Ba4Cd2BiAs3 (space group Cm) | MACE-MPA-0 (machine-learned potential) | modulus of rigidity (Hill average): 14.73 GPa | isotropic Young's modulus in the Voigt–Reuss–Hill (VRH) scheme: 37.81 GPa | highest zone-center phonon frequency of the computed cell: 143.0 1/cm | formation energy referenced to the Cmc21 phases of Ba2CdBi2 and Ba2CdAs2: 6.916 meV atom⁻¹ | ν_H: 0.283 | aggregate compressional wave velocity V_P: 2.935 km s⁻¹
niobium monoxide (space group Pm-3m), +2% biaxial strain in the (110) plane | HSEsol+SOC | calculated energy band gap: 0.00 eV [observed: unstrained NbO (NaCl type, Pm-3m): band gap 0 eV (a metal, no gap)]
In4GaP4Sb (space group Imm2), at 4.5 GPa | evGW0@r²SCAN | calculated direct gap E_g,dir: 1.177 eV
YCd2SbO6 (space group R3) | WC | calculated direct gap E_g,dir: 1.833 eV
In2Ga2S3Se (space group Cm), +3% biaxial strain in the (100) plane | r²SCAN+D3(BJ) (remark: without LO-TO splitting) | highest-frequency Γ mode without LO–TO splitting: 322 1/cm
zinc diarsenide (space group I4_122) | r²SCAN | average volume per atom: 21.5 Å^3/atom [observed: ZnAs2 (P21/c): volume 23.29 Å³/atom (diffraction)]
BaCu2P2 (space group P4/nmm) | PET-OMat-S (machine-learned potential) (remark: without LO-TO splitting) | highest-frequency Γ mode without LO–TO splitting: 269 1/cm
Sc3Sn (space group P6_3/mmc) | PBEsol (remark: without LO-TO splitting) | highest-frequency Γ mode without LO–TO splitting: 252 1/cm
Hf3Sn (space group Pm-3m) | HSE06 | N(E) within ~0.2 eV of E_F: 0.526 states/eV per atom | avg. Fermi velocity v_F: 3.861 10⁵ m/s
KAgTe (space group P63/mmc) | r²SCAN | average volume per atom: 31.8 Å^3/atom
K2PtS2 (space group Immm) | WC | average volume per atom: 23.8 Å^3/atom [observed: volume 23.82 Å³/atom (diffraction)]
LaFe2In2B (space group P4/mmm) | PBEsol | average volume per atom: 16.7 Å^3/atom
HfZr3C (space group Pm-3m) | BEEF-vdW (remark: without LO-TO splitting) | highest-frequency Γ mode without LO–TO splitting: 486 1/cm
TaNbPd (space group P4/nmm) | AM05 | N(E) within ~0.2 eV of E_F: 0.758 states/eV per atom
Ti4C3 (space group I4/mmm) | rev-vdW-DF2 (remark: doubtful: it includes the strain energy of another functional's geometry) | E_f: -0.83 eV atom⁻¹
LaNi2Sn (space group R-3m) | r²SCAN | ρλ product along [001]: 20.45 10⁻¹⁶ Ω m²
Ti3InN2 (space group P6_3/mmc) | PBEsol | N(E) within ~0.4 eV of E_F: 0.512 states/eV per atom | modulus of rigidity (Hill average): 120.3 GPa | isotropic Young's modulus in the Voigt–Reuss–Hill (VRH) scheme: 295.2 GPa | C11: 348.2 GPa | C12: 81.77 GPa | C13: 113.2 GPa
W4RhAl5 (space group P4/m) | PBEsol | N(E) within ~0.2 eV of E_F: 0.592 states/eV per atom
Al5AsSb4 (space group R3m) | r²SCAN | direction-averaged hole mass m_h (harmonic mean): 0.217 m_e
Fe2Co2NiPt3 (space group Fmmm) | r²SCAN | N(E) within ~0.4 eV of E_F: 0.529 states/eV per atom | spin polarisation of the electronic states near the Fermi level: -45.33 % | modulus of rigidity (Hill average): 95.35 GPa | isotropic Young's modulus in the Voigt–Reuss–Hill (VRH) scheme: 249.0 GPa | highest zone-center phonon frequency of the computed cell: 256.5 1/cm | largest local spin magnetic moment μ_spin: 3.299 Bohr magnetons
AuCdGaTe3 (space group Cm) | MACE-MPA-0 (machine-learned potential) | modulus of rigidity (Hill average): 12.46 GPa | isotropic Young's modulus in the Voigt–Reuss–Hill (VRH) scheme: 33.82 GPa | ν_H: 0.357 | aggregate compressional wave velocity V_P: 2.968 km s⁻¹ | transverse wave speed c_T in a polycrystalline solid: 1.398 km s⁻¹ | elastic Debye temperature θ_D: 145.9 K
Al4NP2Sb (space group P-4m2) | HSE06 | calculated direct gap E_g,dir: 0.796 eV | modulus of rigidity (Hill average): 49.60 GPa | isotropic Young's modulus in the Voigt–Reuss–Hill (VRH) scheme: 126.5 GPa | C11: 174.9 GPa | C12: 55.71 GPa | C13: 68.70 GPa
ScCoPdIn (space group F-43m) | HSE06 | calculated energy band gap: 0.00 eV
V5Au (space group Cmmm) | SevenNet-l3i5 (machine-learned potential) | E_f: 0.02 eV atom⁻¹